Simulation summary

HSE06 run on CaPtSn (space group P4/nmm) finished: volume = 24.5 Å³ per atom
PET-OMat-S (machine-learned potential) run on α-SnS (space group Pnma), +2% uniaxial strain along [001] finished: volume = 25.8 Å³ per atom; vs lab value: unstrained SnS (Pnma): volume 24.19 Å³/atom (diffraction)
HSE06 run on CdZn4STe4 (space group I-4) finished: volume = 28.0 Å³ per atom
r2SCAN run on Zn3Cd2S2Te3 (space group R3m), at 1.5 GPa finished: volume = 26.5 Å³ per atom
rMS-RPBEl run on NiMn3 (space group Pm-3m) (remark: doubtful) finished: volume = 10.4 Å³ per atom
GAM run on BaSn2 (space group P-3m1) finished: volume = 39.5 Å³ per atom; vs lab value: volume 34.65 Å³/atom (293 K, diffraction)
r2SCAN+D3(BJ) run on BaHOCl (space group P63mc) finished: volume = 21.7 Å³ per atom
r2SCAN run on SnGaCu (space group F-43m) finished: volume = 18.9 Å³ per atom
mBEEF run on NiAs-type niobium(II) sulfide finished: volume = 15.3 Å³ per atom; vs lab value: volume 15.42 Å³/atom (diffraction)
BEEF-vdW run on MnAlGe (space group I4mm) finished: volume = 13.2 Å³ per atom; vs lab value: MnAlGe (P4/nmm): volume 15.15 Å³/atom (diffraction)
PET-OMAD-S (machine-learned potential) run on half-Heusler SnAuSc (space group F-43m), at 3 GPa finished: volume = 21.4 Å³ per atom; vs lab value: SnAuSc (F-43m) at ambient pressure: volume 22.04 Å³/atom (diffraction)
LC-ωPBE+SOC run on bixbyite aluminum(III) oxide (space group Ia-3) finished: volume = 8.7 Å³ per atom; vs lab value: Al2O3 (R-3c): volume 8.50 Å³/atom (diffraction)
LDA run on ordered Hf0.5Zr1.5Pd (space group P4mm), at 4 GPa finished: volume = 18.3 Å³ per atom
r2SCAN+SOC run on WSnO4 (space group Pnna) finished: volume = 13.8 Å³ per atom; vs lab value: volume 13.65 Å³/atom (diffraction)
r2SCAN+D3(BJ) run on MoNb3W4 (space group Cm) finished: volume = 16.3 Å³ per atom
vdW-DF3-opt2 run on BaAs3 (space group C2/m) finished: volume = 27.5 Å³ per atom